Computed values

| compound | symmetry | case | method | remark | result | observed |
|---|---|---|---|---|---|---|
| C28H24N2O4S4 | P-1 | under 1.5 GPa pressure | r²SCAN+D3(BJ) | - | calculated band-gap energy 1.04 eV | - |
| As2S3 (arsenious sulfide) | P21/m | in the unit cell of Sb2S3 | PBEsol+D3(BJ) | - | calculated min. direct gap 0.618 eV | unstrained As2S3 (phase not stated): smallest direct gap 2.9 eV (single crystal, optical absorption and reflectivity) |
| Zr3NbTi2Ge4 | Amm2 | +1.6% biaxial strain in the (100) plane, other dimensions held | r2SCAN | - | mean distance to the closest neighbouring atom 2.682 Å; minimum first-shell distance around Nb 2.672 Å; distance from Nb to its farthest first-shell neighbor 2.800 Å | - |
| rock-salt potassium bromide | Fm-3m | +1.5% uniaxial strain parallel to [111] | evGW0@r²SCAN | - | calculated band-gap energy 7.72 eV | unstrained KBr (rock salt, Fm-3m): band gap 7.4 eV (mostly low-temperature values) |
| La2PtSb2 | P63/mmc | - | r2SCAN | - | D_calc 8.101 g/cm³; mean distance to the closest neighbouring atom 3.032 Å; unit-cell parameter a 4.604 Å; unit cell dimension c 16.00 Å; average first-shell bond length around the Sb site 3.074 Å | - |
| USi3 (uranium trisilicide) | Pm-3m | biaxial ε∥ = +1.5%, (001) plane | LDA+SOC | - | volume per atom 16.0 Å³/atom | unstrained USi3 (Pm-3m): volume 16.44 Å³/atom (diffraction) |
| CoPt5Cu4 | P4/mmm | - | HSE06 | - | heat of formation -0.26 eV atom⁻¹ | - |
| Hf4Zr2GaBi2 | Amm2 | - | LDA | - | calculated band-gap energy 0.00 eV | - |
| Ru2NiAl4 | R-3m | - | MACE-MPA-0 (machine-learned potential) | - | minimum optical phonon frequency ω_min at the Γ point (imaginary modes negative) 98.72 cm⁻¹ | - |
| MnRh5Au2 | I4/mmm | - | HSE06 | not the ground state | net magnetic moment μ 0.49 μ_B/atom | - |
| Sr2CaCoS6 | P21/c | - | r²SCAN+rVV10 | - | volume per atom 21.8 Å³/atom | - |
| MnSe2 (manganese diselenide) | P-3m1 | all spins aligned parallel | rev-vdW-DF2 | - | net magnetic moment μ 0.91 μ_B/atom | MnSe2 (P-3m1): saturation moment per atom 1.3 μB (monolayer, film, approximate, MBE-grown on GaSe-seeded GaAs) |
| In2Al5P3As4 | R3m | - | EV93 | - | calculated min. direct gap 1.535 eV | - |
| Tl2AsBi | I-42d | - | PBEsol | - | DOS within ~0.2 eV of EF 0.161 states/eV per atom | - |
| Cd4Sb2S | I4/mmm | on the lattice of Ca4Sb2S | HSE06 | - | calculated band-gap energy 0.00 eV | - |
| Hf4TiNbN6 | P3m1 | under +5.4% shear between [0001] and [1-100] | r2SCAN | - | calculated band-gap energy 0.00 eV | - |
| PbGe3 | I-42d | in the unit cell of SnGe3 | LDA | - | calculated band-gap energy 0.00 eV | - |
| Li2TeI6 | R-3 | - | rVV10 | - | C13 10.04 GPa; C33 25.87 GPa; C44 7.40 GPa; ν_VRH 0.275 | - |
| SrSn2Te3 | P-3m1 | - | r2SCAN | - | heat of formation -0.81 eV atom⁻¹ | - |
| Zr5TaRu8Ga2 | P2/m | - | HISS | - | calculated band-gap energy 0.00 eV | - |
| rhodochrosite (manganous carbonate) | - | -2% uniaxial strain parallel to [0001] | LDA | - | net magnetic moment μ 0.00 μ_B/atom | - |
| TiZrCN | R3m | - | MS-PBEl | - | heat of formation -1.29 eV atom⁻¹ | - |
| Cs2HfF4Cl2 | C2/m | - | PET-MAD-S 1.6 (machine-learned potential) | - | minimum optical phonon frequency ω_min at the Γ point (imaginary modes negative) 28.69 cm⁻¹ | - |
| In6TeSe2S3 | P3m1 | uniaxially strained by -3% along [11-20], zero transverse strain | r²SCAN+D3(BJ) | - | strain energy per atom 6.489 meV atom⁻¹; uniaxial stress (tension positive) -2.418 GPa | - |
| Pt2Si3 | P-3m1 | - | AM05 | - | volume per atom 15.6 Å³/atom | - |
| Ni11SbAs2 | Amm2 | - | PBE | - | net magnetic moment μ 0.00 μ_B/atom | - |
| C2Cl16Si6 | P-1 | under 3 GPa pressure | DD-RSH-CAM | - | calculated min. direct gap 7.414 eV | - |
| SrAl2ZrO6 | P4/mmm | - | TPSS | - | calculated min. direct gap 2.442 eV | - |
| PbCdF4 | P4/mmm | - | M06-HF | - | calculated band-gap energy 11.75 eV | - |
| Hf2Zr4CoSn2 | Amm2 | - | r2SCAN | - | calculated band-gap energy 0.00 eV | - |
| BN | F-43m | - | WC | - | average electron effective mass 0.38 m_e | - |
| C6H14F2N2O10Sn2 | P-1 | - | TASK | - | calculated band-gap energy 3.61 eV | - |